Simulation summary

tetragonal SnSiO₄ (P4̄2₁m, no. 113) by HSE03 => theoretical largest E_g near the Fermi energy 3.615 eV, theoretical energy gap between occupied and unoccupied states 3.615 eV
triclinic silica (P1, no. 1), Ga_{Si} (site 4 of 4), on 1 of 8 sublattice sites by PBEsol+D3(BJ) => theoretical largest E_g near the Fermi energy 5.482 eV, theoretical energy gap between occupied and unoccupied states 0.000 eV; vs expt.: undoped SiO2 (amorphous, fused silica): band gap = 8.9 eV
Ge3N4 (I-43d), neutral N interstitial, 28-atom cell by hybrid DFT (HSE06) => theoretical largest E_g near the Fermi energy 1.663 eV, theoretical energy gap between occupied and unoccupied states 1.663 eV, net spin magnetisation per cell 1 μ_B, maximum local spin moment 0.352 μ_B
Y2Si2O7 (P21/m) by PBE0 => theoretical largest E_g near the Fermi energy 7.814 eV, theoretical energy gap between occupied and unoccupied states 7.814 eV
InGaSe2 (P-3m1), Pb substituting for In, under -1.2% of biaxial strain in the (0001) plane, 12.5% Pb by PBE0 => theoretical largest E_g near the Fermi energy 0.434 eV, theoretical energy gap between occupied and unoccupied states 0.000 eV
trigonal Mo₄Se₇Te (P3m1, no. 156) by HSE06@PBE => theoretical largest E_g near the Fermi energy 0.997 eV, theoretical energy gap between occupied and unoccupied states 0.997 eV
Ga7AlP8 (P3m1), neutral Al-on-Ga antisite (site 6 of 7), 48-atom cell by HSE06@PBE => theoretical largest E_g near the Fermi energy 2.136 eV, theoretical energy gap between occupied and unoccupied states 2.136 eV
monoclinic In₃GaAl₂N₆ (Cm, no. 8), neutral Oᵢ, 36-atom simulation cell by vdW-DF-C09 => theoretical largest E_g near the Fermi energy 0.818 eV, theoretical energy gap between occupied and unoccupied states 0.818 eV
SnC (I-4m2), Ga substituting for Sn, under -1.5% of biaxial strain in the (001) plane, 1 in 16 by RPBE+D3 => theoretical largest E_g near the Fermi energy 0.901 eV, theoretical energy gap between occupied and unoccupied states 0.000 eV
rhombohedral Ga₄PAs₃ (R3m, no. 160), Zn_{Ga} (site 1 of 4), dopant: Zn, 6.25% by DFT (LDA) => theoretical largest E_g near the Fermi energy 0.581 eV, theoretical energy gap between occupied and unoccupied states 0.000 eV; vs expt.: Ga4PAs3 (alloy, F-43m): band gap = 1.72 eV (film, photoluminescence)
cubic SiGe₃C₄ (P4̄3m, no. 215), In_{Si}, on 1 of 4 sublattice sites by DFT (LDA) => theoretical largest E_g near the Fermi energy 1.661 eV, theoretical energy gap between occupied and unoccupied states 0.000 eV
ilmenite-type manganese metagermanate, Au_{Mn}, on 1 of 8 sublattice sites by vdW-DF-C09 => theoretical largest E_g near the Fermi energy 0.958 eV, theoretical energy gap between occupied and unoccupied states 0.000 eV
tetragonal InAlP₂ (P4̄m2, no. 115), Ga_{Al}, on 1 of 8 sublattice sites by PBE0@PBE => theoretical largest E_g near the Fermi energy 2.855 eV, theoretical energy gap between occupied and unoccupied states 2.855 eV; vs expt.: Al0.5In0.5P (alloy, F-43m): smallest direct gap = 2.69 eV (film, 5 K)
α-quartz GeO2 (P3121), neutral Ge vacancy, 27-atom cell by DFT (PBE) => theoretical largest E_g near the Fermi energy 1.708 eV, theoretical energy gap between occupied and unoccupied states 0.456 eV; vs expt.: undoped GeO2 (hexagonal, quartz type, P3121): band gap = 6.6 eV
matlockite-type BaFCl (P4/nmm), neutral Cl vacancy, 24-atom cell by HSE06@PBE => theoretical largest E_g near the Fermi energy 5.200 eV, theoretical energy gap between occupied and unoccupied states 1.096 eV, net spin magnetisation per cell 1 μ_B, maximum local spin moment 0.016 μ_B
orthorhombic gallium arsenide (Cmc2₁, no. 36), +1% biaxial strain in the (101̄0) plane by hybrid DFT (HSE06) => theoretical largest E_g near the Fermi energy 1.190 eV, theoretical energy gap between occupied and unoccupied states 1.190 eV; vs expt.: GaAs (phase not stated): band gap = 1.43 eV (low-temperature grown)